Calculated properties

| Formula | Space group | System | lab value | Method | Remark | Result |
|---|---|---|---|---|---|---|
| Lu | P63/mmc | - | volume 29.50 Å³/atom (diffraction) | PBE | - | volume per atom 29.1 Å³ per atom |
| C49 zirconium disilicide | - | - | Young's modulus 259.97 GPa, Poisson's ratio 0.22 | rVV10 | - | isotropic shear modulus 91.5 GPa; E_iso 219 GPa; isotropic Poisson ratio ν 0.197; elastic stiffness constant C11 224 GPa; elastic stiffness constant C12 72.4 GPa; elastic stiffness constant C13 81.1 GPa |
| monoclinic gallium sesquisulfide | Cc | - | Ga2S3 (γ, F-43m): zone-centre TO phonon 9.45 THz (298 K, infrared reflectivity) | r²SCAN | the highest polar mode's | zone-center transverse-optic mode frequency ωTO 405 1/cm |
| alpha-lanthanum(III) sulfide | - | - | volume 25.78 Å³/atom (diffraction) | vdW-DF-cx | - | volume per atom 24.3 Å³ per atom |
| wurtz-stannite copper zinc silicon sulfide | - | - | - | MS2 | - | E_form -0.52 eV/atom |
| NaCl-type thorium mononitride | - | - | formation enthalpy -90.6 kcal/mol, or -1.96 eV/atom (298 K, derived using literature Th3N4 formation enthalpy and assumed heat capacity change, N2 equilibrium pressure) | HSEsol | - | E_form -1.74 eV/atom |
| NaCrSi2O6 | C2/c | - | ordered moment 2.3 μB (for Cr) | vdW-DF2 | - | m_spin(Cr) 2.38 μB |
| trigonal palladium thiophosphate | P-3m1 | at the r2SCAN+rVV10 geometry | band gap 2.2 eV | G0W0 and the Bethe-Salpeter equation, for the lowest exciton, which may be dark or indirect | estimated for the indirect exciton, with the direct one at 2.33 eV | theoretical optical band gap 2.23 eV |
| tetragonal RbPb2Br5 | I4/mcm | - | - | r²SCAN+rVV10 | - | binding energy per atom relative to free atoms 3.13 eV/atom |
| FeI2 | P-3m1 | on the r2SCAN+U+rVV10 structure | - | G0W0 from r²SCAN+U | - | theoretical minimum direct band gap 2.66 eV |
| Cd12Ge17B8O58 | P-4 | - | - | r²SCAN+D3 | - | E_form -1.92 eV/atom |
| trigonal ZrSeS | P3m1 | - | - | HSEsol | - | E_form -1.66 eV/atom |